Computed values

compound  symmetry  case  functional  remark  result  experiment
anhydrous magnesium chloride  -  2D slab  PBE+D4  -  E_vac − E_CBM 2.14 eV  -
Hf3Zr3AlSn  R3  1 + 1 superlattice  r²SCAN  -  theoretical density 9.252 g/cm3; ⟨dNN⟩ 2.832 Å; unit-cell parameter a 7.856 Å; c-axis lattice parameter 9.619 Å; average bond length from Zr to its 14 closest atoms 3.229 Å; average bond length from Hf to its 14 closest atoms 3.227 Å  -
tetragonal Bi2 Li1 Na1 Te4  I-4m2  m/n superlattice, m = 1, n = 1  r²SCAN  -  ΔHf -0.59 eV per atom  -
vanadium(IV) oxide(R)  -  -  GGA-PBE  doubtful: it includes the strain energy of another functional's geometry  ΔHf -2.44 eV per atom  formation enthalpy -2.46 eV/atom (tetragonal)
orthorhombic Cu2 Nb1 Ru2 Ta1 Ti2  Pmmm  m/n superlattice, m = 1, n = 1  WC  doubtful: it includes the strain energy of another functional's geometry  ΔHf -0.21 eV per atom  -
hexagonal Al1 Ga1 N2  P-6m2  m/n superlattice, m = 1, n = 1  GGA-PBEsol  -  effective mass of electrons 0.21 m_e  -
Nb6GaSb  Pm-3  1 + 1 superlattice  GGA-PBEsol  doubtful: it includes the strain energy of another functional's geometry  ΔHf -0.22 eV per atom  -
trigonal Au2 B4 C4 In1 Li1  P-3m1  m/n superlattice, m = 1, n = 1  vdW-DF-cx  -  calculated band-gap energy 0.00 eV  -
In2 S1 Se1  -  2D slab, untwisted bilayer, Se facing a hollow of the other layer  HSE06@PBE  doubtful  E_vac − E_CBM 4.66 eV  -
CoNiGe4  P4/mmm  -  PET-OMat-S (machine-learned potential)  -  ΔHf -0.16 eV per atom  -
cubic vanadium metal  Im-3m  -  GGA-PBEsol  -  volume per atom 13.0 A^3/atom  volume 13.88 Å³/atom (diffraction)
monoclinic Ge1 O8 Si1 Sn1 Zr1  Pm  m/n superlattice, m = 2, n = 2  rigid-ion Morse (force field)  -  volume per atom 10.6 A^3/atom  -
h-ScN  P63/mmc  -  GGA-PBEsol  -  volume per atom 13.1 A^3/atom  ScN (Fm-3m): volume 10.94 Å³/atom (diffraction)
trigonal Mo1 N2 W1  P3m1  m/n superlattice, m = 4, n = 4  GGA-PBEsol  -  average DOS within approximately ±0.4 eV of the Fermi level 0.378 states/eV per atom  -
tetragonal Ag2 Cu4 Ni1 Pt1  P4/mmm  m/n superlattice, m = 1, n = 1  r²SCAN  -  average DOS within approximately ±0.4 eV of the Fermi level 0.376 states/eV per atom  -
orthorhombic As2 Ga3 In3 P2 Sb2  Pmm2  m/n superlattice, m = 1, n = 1  r²SCAN  -  theoretical density 5.244 g/cm3; ⟨dNN⟩ 2.526 Å; unit-cell parameter a 4.214 Å; lattice constant b 4.215 Å; c-axis lattice parameter 17.99 Å; average bond length from In to its 4 closest atoms 2.657 Å  -
tetragonal Cu2 Mg2 Sb1 Sn1  P-4m2  m/n superlattice, m = 1, n = 1  GGA-PBEsol  -  volume per atom 19.4 A^3/atom  -
Bi1 Sb1 Sn1 Te4  -  2D slab, 180°-twisted bilayer, Te-on-Te stacking  rVV10  doubtful  E_vac − E_CBM 4.58 eV  -
dibismuth tritelluride  -  2D slab, parallel bilayer, Te-on-Bi stacking  RPBE+D3  -  E_vac − E_CBM 4.33 eV  -
Ni3N  P6322  -  GGA-PBEsol  -  unit-cell parameter a 4.549 Å; c-axis lattice parameter 4.243 Å; theoretical density 8.303 g/cm3; ⟨dNN⟩ 1.859 Å; average bond length from Ni to its 2 closest atoms 1.859 Å  a = 4.622, c = 4.306 Å; Ni3N (hexagonal, P6322): density 7.66 g/cm³
orthorhombic Cd1 S1 Se1 Zn1  Pmm2  m/n superlattice, m = 1, n = 1  revPBE  -  orientationally averaged effective hole mass (harmonic average) 0.261 m_e  -
wurtzite aluminium arsenide  -  -  MACE-MPA-0+D3(BJ) (machine-learned potential)  -  c44 27.53 GPa  -
monoclinic S4 Se1 Sn4 Te3  Cm  -  SevenNet-0 (machine-learned potential)  -  ΔHf -0.27 eV per atom  -
bismuth sulphide  -  2D slab, 180°-twisted bilayer, S-on-S stacking  PBE+D3(BJ)  -  calculated band-gap energy 1.00 eV  -